How well do first-principles methods describe C10H10N2 (P21)?

### Volume
| source | value | notes |
|---|---|---|
| r2SCAN+rVV10 | 9.09 Å³/atom | calculated |
| measured | 9.71 Å³/atom | 200 K, diffraction |